Within G₀W₀@HSE06, ZnVF4 in I41md (start: HSE06) is found to have a band gap by G0W0 from HSE06 of 4.72 eV, a least direct gap within one spin by G0W0 from HSE06 of 4.77 eV, a splitting of the conduction edge between the spins by G0W0 from HSE06 of 0.00 eV and a splitting of the valence edge between the spins by G0W0 from HSE06 of 0.00 eV.
Within r2SCAN+U, Na2NiVCl6 in R3, #146 is found to have a formation energy of -1.58 eV per atom.
Y3FeO6 in R3, #146 was studied in r2SCAN meta-GGA, where its largest atomic moment equals 3.93 μB, its magnetisation equals 0.00 T and its lead of parallel spins over the best other order equals -2 meV per magnetic atom.
NaZnP in P4/nmm was studied in QSGW with the vertex, where its band gap by QSGW with the vertex equals 2.07 eV and its least direct gap by QSGW with the vertex equals 2.07 eV.
Within r2SCAN meta-GGA, ε-TiO is found to have a net magnetic moment of 0.00 μB per atom.
Within r2SCAN meta-GGA, KNaSiF6 in P42/mmc, #131 is found to have a net magnetic moment of 0.00 μB per atom.
lanthanum orthoferrite (LaFeO3) was studied in HSE06 hybrid DFT, where its formation energy equals -2.73 eV per atom. Experimentally, it has a formation enthalpy of -1351 kJ/mol (compiled experimental thermochemistry).
Within r2SCAN+rVV10, Sc2C in P63mc, #186 is found to have a volume of 17.8 Å³ per atom.
cubic Na3AlH6 was studied in HSE06 hybrid DFT, where its volume equals 11.5 Å³ per atom. Measurements on Na3AlH6 (P21/c) find a volume of 11.48 Å³/atom (diffraction).
Na2PdH4 in P4/mmm, #123 was studied in r2SCAN meta-GGA, where its electronic permittivity by r2SCAN equals 4.95.
GaCrO3 in R3c, #161 (double counting: following, kelvin: 600) was studied in PBEsol+DMFT at 600 K, where its magnetic ions' share of the states at the poorer edge of the gap by DMFT, taken as 0 if there is no gap or a wide band sets it equals 82 % and its mean lasting moment of the Cr atoms by DMFT equals 2.9 μB.
Ca2Cr2Si2C in I4/mmm was studied in r2SCAN+rVV10, where its net magnetic moment equals 0.57 μB per atom.
Ni3(OH)2F4 in Pmn21, #31 was studied in r2SCAN+U, where its volume equals 9.3 Å³ per atom.
Within r2SCAN meta-GGA, Cu5Fe3S6Cl2 in P63mc, #186 is found to have a net magnetic moment of 0.00 μB per atom.
Within r2SCAN+U, Mn2GeO4 in I-4, #82 is found to have a volume of 14.3 Å³ per atom.
Within r2SCAN+rVV10, Ca2ThI6 in C2/m is found to have a net magnetic moment of 0.00 μB per atom.